Q: What does SevenNet-l3i5 (machine-learned potential) give for the (010) surface of WP2 (space group Cmc21) (16.6 Å film)?
A: The surface formation energy is 0.79 J/m^2.

Measurements on bulk NiBi (B8_1, P63/mmc) find a band gap of 0 eV (a metal, no gap).
Task: estimate the PBE result for the (10-10) facet of NiAs-type NiBi (3.6 Å film).
Answer: calculated Eg 0.00 eV

In the lab, bulk Cs2HfCl6 (Fm-3m) shows an optical gap of 5.6 eV (powder, photoluminescence excitation maximum of the intrinsic 375 nm emission).
Task: estimate the HSE06@PBE result for the (111) surface of Cs2HfCl6 (space group Fm-3m) (11.9 Å film).
Answer: calculated smallest valence-to-conduction band gap at the same k-point 5.892 eV

Q: What does PBE give for a neutral C-site vacancy (V_C) (site 5 of 6) in PbSi5C6 (space group #156) (36-atom cell)?
A: The average outward displacement of the defect's nearest neighbors is -0.027 angstrom and the maximum atomic displacement in the host lattice is 0.233 angstrom.

Q: What does PBEsol give for a neutral native Y interstitial (Y_i) in Y3LaN4 (space group #65) (32-atom cell)?
A: The calculated electronic gap between occupied and empty levels is 0.000 eV.

Q: What does PBEsol give for a Ni substitutional on Li (Ni_Li) (site 2 of 3) in Li6O2ClBr (space group #123) (1 in 18)?
A: The ΔE_sub is 3.29 eV.

Task: estimate the WC result for the (010) surface of Pt2AuAg (space group C2/m) (5.6 Å film).
Answer: D(E) averaged from about 0.2 eV below to about 0.2 eV above EF 0.827 states/eV per atom

Q: What does PBEsol give for a Mn substitutional on Co (Mn_Co) in B20 cobalt monosilicide (space group #198) (1 in 16)?
A: The ΔE_sub is 0.66 eV.